Calculated properties

According to BEEF-vdW, CrPbF6 [#166] has a theoretical band gap Eg of 0.00 eV.

According to PBEsol, double perovskite La2MgGeO6 (-3% biaxial strain in the (0001) plane) (remark: doubtful) has a hole effective mass (harmonic mean over directions) of 1.645 m0.

According to MS2, Cu3Au-type Cu3Pd (-3% uniaxial strain along [111], other dimensions held) has a D(E) averaged from about 0.2 eV below to about 0.2 eV above EF of 0.357 states/eV per atom and a ⟨vF⟩ of 7.006 10⁵ m/s.

According to PBEsol, PbSrH6 [#148] has a compression modulus of 28 GPa.

At the r2SCAN level, IrMgCsCl6 [#149] (remark: doubtful) shows a hole effective mass (harmonic mean over directions) of 3.690 m0.

At the r2SCAN50 level, ZnHg5Se5Te [#143] (+2% biaxial strain in the (0001) plane) shows a theoretical band gap Eg of 2.40 eV.

According to MS-PBEl, Pd4Hf3Si4 [#71] (remark: doubtful: the average over energy may be far from the value at the Fermi level itself, and can even change the other way) has a D(E) averaged from about 0.4 eV below to about 0.4 eV above EF of 0.311 states/eV per atom.

According to PBEsol, V5S4 [#87] (+0.5% uniaxial strain along [001]) has an average volume per atom of 13.6 A^3/atom. Experiment gives unstrained V5S4 (I4/m) a volume of 14.47 Å³/atom (diffraction).